DFT results

* In5P2AsSb2 in R3m: GGA-PBEsol c44 21.41 GPa, ν_H 0.304, empirically estimated Vickers hardness 3.551 GPa, longitudinal acoustic velocity (polycrystalline average) 3.944 km s⁻¹, transverse sound velocity v_t of the polycrystalline aggregate 2.092 km s⁻¹, θ_D from the mean sound velocity 225.3 K
* WNi4 in I4/m, -2.4% uniaxial strain along [110]: PET-OMAD-S (machine-learned potential) strain-induced change in total energy 4.787 meV/atom, uniaxial stress (tension positive) -5.609 GPa
* scandium monosilicate in Cmc21: GGA-PBEsol low-frequency dielectric constant 12.2
* SrAgSCl in P4/nmm, -1.2% uniaxial strain along [001]: PBE0 computed VBM–CBM gap 2.88 eV
* CdIn2S4 in I-4: HSE06@PBE computed VBM–CBM gap 2.41 eV [measured: CdIn2S4 (thiospinel, Fd-3m): band gap 2.3 eV (powder, UV-vis/NIR diffuse reflectance)]
* MgCdTeS in Cm: AM05 atomic volume 28.4 Å3/atom
* In6LuScO2 in Fm-3m: GGA-PBEsol heat of formation -0.35 eV/atom
* LaNi2As2 in P-3m1: GGA-PBEsol atomic volume 18.4 Å3/atom
* B3N2P in I-4m2: LDA (remark: doubtful) hole effective mass (harmonic mean over directions) 0.288 m_0
* CsWBr6 in R-3m, +3% biaxial strain in the (0001) plane: AM05 computed VBM–CBM gap 0.00 eV
* Zn2Si2Bi3Sb in C2: r²SCAN (remark: without LO-TO splitting) maximum zone-center phonon frequency (no LO-TO splitting) 315 1/cm
* CaMg2As2O8 in P-3: GGA-PBEsol Voigt–Reuss–Hill shear modulus 25.19 GPa, aggregate Young's modulus Y (VRH) 68.40 GPa, c11 127.6 GPa, c12 62.08 GPa, c13 58.14 GPa